First-principles data

Compound, Space group, Theory, Volume [Å³ per atom], expt.
monoclinic PdCrSe3, No. 6, r2SCAN+rVV10, 19.8, -
Co2CrGa Heusler alloy, -, r²SCAN, 11.4, volume 12.23 Å³/atom (diffraction)
CrTaO4F3, Cc, r²SCAN, 15.0, -
tetragonal Ta4Cr5B8, No. 87, r²SCAN, 10.0, -
rock-salt SrTe, Fm-3m, r2SCAN+rVV10, 37.0, -
tetragonal HfFeRh2, No. 139, r²SCAN, 15.2, -
Ti2PN, Pbam, r2SCAN+rVV10, 12.6, -
cubic CdMn3O4, No. 215, r2SCAN+U, 14.0, -